Simulation summary

r²SCAN run on MgCdZr6 (Cmmm) finished: formation energy = -0.03 eV per atom
HSE06 run on Cd3Hg2Zn2S7 (R3m) finished: formation energy = -0.66 eV per atom
BLYP run on Rh5Pt2 (I4/mmm) (remark: doubtful: it includes the strain energy of another functional's geometry) finished: formation energy = 0.06 eV per atom
LDA run on Fe13CoIr2 (P4/mmm) (remark: doubtful: it includes the strain energy of another functional's geometry) finished: formation energy = 0.10 eV per atom
GGA-PBEsol run on V2Ru (P-3m1) finished: formation energy = -0.23 eV per atom
HSE06 run on Nb2RhAl3 (P63/mmc) finished: formation energy = -0.73 eV per atom
HSE06 run on Ti3ZnAl2 (P4/mmm) (remark: doubtful: it includes the strain energy of another functional's geometry) finished: formation energy = -0.35 eV per atom
r²SCAN run on Mg3ZnW4O16 (C2) finished: formation energy = -2.54 eV per atom
r²SCAN run on Ag2V3S6Te (P-62m) finished: formation energy = -0.85 eV per atom
r2SCAN+rVV10 run on Mo2WPt6CuNi2 (Cmmm) finished: formation energy = -0.23 eV per atom
vdW-DF3-opt2 run on Sc2InS (R3m) finished: formation energy = -1.27 eV per atom
LDA run on barium silicide (P4332) (remark: doubtful: it includes the strain energy of another functional's geometry) finished: formation energy = -0.45 eV per atom [measured: BaSi2 (Pnma): formation enthalpy -140 kJ/mol (powder, Knudsen effusion vapour pressures)]